Simulation summary

formula  space group  method  remark  volume [Å³/atom]  experimental value
zinc blende GaSb  -  PET-MAD-S 1.6 (machine-learned potential)  -  28.9  -
trigonal ScAlN2  P3m1, No. 156  DFT (PBEsol)  -  12.3  -
Al  Fm-3m  DFT (PBE)  -  16.5  volume 16.60 Å³/atom (diffraction)
CsSrF3  Pm-3m  DFT (PBE)  -  22.5  -
cubic Si5C3  P-43m, No. 215  DFT (PBEsol)  -  12.5  -
monoclinic Bi4SeS5  Pm, No. 6  PBE+D3(BJ)  -  26.0  -
tetragonal RuCoAl4  I4/mmm, No. 139  PET-OMat-S (machine-learned potential)  -  16.1  -
triclinic BaPb2As2O8  P1, No. 1  SevenNet-0 (machine-learned potential)  -  16.3  -
monoclinic Ge2SeTe  P21/m, No. 11  rev-vdW-DF2  -  25.6  -
orthorhombic MgSiN2  Pna21  MACE-MPA-0 (machine-learned potential)  -  10.9  -
trigonal Cs2ZrF6  P-3m1, No. 164  PET-MAD-S 1.6 (machine-learned potential)  -  19.5  volume 19.81 Å³/atom (diffraction)
cubic Sr2LaIn  Fm-3m, No. 225  RPBE  -  40.2  -
half-Heusler ZrCoSb  -  MACE-MPA-0 (machine-learned potential)  -  18.8  -
L12 Fe3Ni  Pm-3m  EAM (force field)  -  10.6  -
Cs2PbGeI2Br4  I4/mmm  DFT (PBEsol)  -  39.0  -
cubic V12SnGeSi2  Fm-3, No. 202  PET-OMat-S (machine-learned potential)  -  13.7  -
tetragonal CaBe2Ge2  P4/nmm, No. 129  SevenNet-0 (machine-learned potential)  -  16.1  volume 16.03 Å³/atom (diffraction)
delta′-Ti2N  I41/amd, No. 141  DFT (PBEsol)  -  12.3  volume 12.58 Å³/atom (diffraction)
defect chalcopyrite CdAl2S4  I-4, No. 82  DFT (PBEsol)  -  22.1  volume 22.82 Å³/atom (diffraction)
IF3  Cmc21  DFT (LDA)  doubtful  15.6  -
alpha-TiNI  Pmmn, No. 59  DFT (LDA)  -  20.0  volume 20.68 Å³/atom (diffraction)
trigonal ZrSSe  P-3m1, No. 164  PBE+D3(BJ)  -  22.4  -
rhombohedral ScCdInO4  R3m, No. 160  DFT (r2SCAN)  -  13.7  -
tetragonal ZrSnC2  P-4m2, No. 115  DFT (PBE)  -  16.7  -